When rock-salt lanthanum monosulphide (Fm3̄m) is calculated with DFT-PBE, the bulk elastic modulus is 83 GPa. Experimentally, it has a bulk modulus of 83 GPa (fcc).
When rhombohedral AgAlSSe (R3m) is calculated with revPBE+D3(BJ), the bulk elastic modulus is 59 GPa.
When galena (PbS) (Fm-3m) is calculated with DFT-r2SCAN, the bulk elastic modulus is 58 GPa. Measurements on PbS (Fm-3m) find a bulk modulus of 51 GPa (alpha, rock salt (B1), angle-dispersive powder XRD in DAC).
We ran PET-OMat-S (machine-learned potential) on orthorhombic PbMgSSe (Pmm2) and found that its bulk elastic modulus is 34 GPa.
We ran DFT-PBEsol on bct elemental silicon (I4/mmm) and found that its bulk elastic modulus is 84 GPa. Experiment gives Si (Fd-3m) a bulk modulus of 98 GPa (isothermal).
When rock-salt yttrium(III) nitride (Fm3̄m) is calculated with DFT-PBE, the bulk elastic modulus is 158 GPa.
When tetragonal Be₂RuPt (P4/mmm) is calculated with PET-OMAD-S (machine-learned potential), the bulk elastic modulus is 216 GPa.
When tetragonal BaCa₄Si₃ (P4/mmm) is calculated with SevenNet-l3i5 (machine-learned potential), the bulk elastic modulus is 38 GPa.